DFT results

At the GGA-PBE level, a 2D sheet of HfTiSe2Te2 (#10) (1L nanosheet) (remark: doubtful: the k-mesh, or the interpolation on it, may be too coarse) shows a near-Fermi-level density of states (DOS, window half-width ≈ 0.2 eV) of 0.250 states/eV per atom.
In the lab, PbI2 (P63mc) shows an optical gap of 2.58 eV (nanostructure, 3 layers, 3 nm, 4 K, exciton photoluminescence peak wavelength). At the LAK level, a 2D sheet of 12R-plumbous iodide (#166) (1L nanosheet) shows a calculated band gap E_g of 3.16 eV.
Experiment gives LiZnNbO4 (P4322) a = 6.08, c = 8.399 Å (diffraction). At the GGA-PBEsol level, tetragonal spinel lithium zinc niobate (#95) shows a unit-cell parameter a of 6.063 Å and a lattice parameter c of 8.347 Å.
According to r²SCAN, the (110) surface of beta-SrSi2 (I41/amd) (7.9 Å film) has a work function Φ of 3.37 eV.
According to HSE, the (11-20) surface of Y3In2N5 (#166) (6.9 Å thick) has an E_vac − E_CBM of 2.67 eV.
At the LDA level, a neutral Cl vacancy (3-fold site) in Cs2NaCl3 (P-3m1) (24-atom cell) (remark: doubtful: the moment doesn't fit the electron count, so bands are partly filled on this k-mesh) shows a calculated widest DOS gap near the Fermi level E_F of 3.823 eV and a calculated occupied-unoccupied gap of 0.000 eV.
When Pb (fcc, Fm-3m) is measured, the mean surface energy is 0.61 J/m² (best value, extrapolated to 0 K). At the PW91 level, the (0001) surface of hcp elemental lead (8.7 Å thick) (remark: doubtful: it includes the strain energy of another functional's geometry) shows a specific surface energy of 0.31 J/m².
According to GGA-PBEsol, the (100) surface of SrZnNF (#129) (7.3 Å thick) has an E_vac − E_VBM of 4.64 eV.
According to GGA-PBEsol, the (11-20) surface of IrAl3 (P63/mmc) (8.6 Å film) has a calculated band gap E_g of 0.00 eV.
At the GGA-PBEsol level, a neutral Rb interstitial in Rb2Zr3OF12 (R-3m) (36-atom cell, from the pure elements) shows a formation energy of 1.06 eV.
According to r²SCAN, a Se_Cl center in Rb2Cs2PCl (#166) (substitution level 1/4) has a total spin moment m_s of the cell of 1 μB and a max. atomic spin moment m_s of 0.121 μB.
According to GGA-PBEsol, a Se_Hg⁰ center (site 2 of 3) in Hg3Zn2SeTe4 (#8) (pure-element reservoirs, 30-atom supercell) has a formation energy of 1.46 eV.
According to RPBE, the (010) surface of GeSe2O6 (#14) (7.0 Å thick) has an E_vac − E_CBM of 4.23 eV.
According to optB88-vdW, the (101) surface of indium(II) telluride (InTe) (#140) (10.7 Å thick) has a work function Φ of 4.53 eV.
At the MACE-MPA-0 (machine-learned potential) level, Hf2TiSiO8 (#119) shows a formation energy per atom of -3.36 eV/atom.
At the r²SCAN level, the (11-20) surface of NaCuAs (#194) (6.1 Å thick) (remark: doubtful: it includes the strain energy of another functional's geometry) shows a specific surface energy of 0.88 J/m².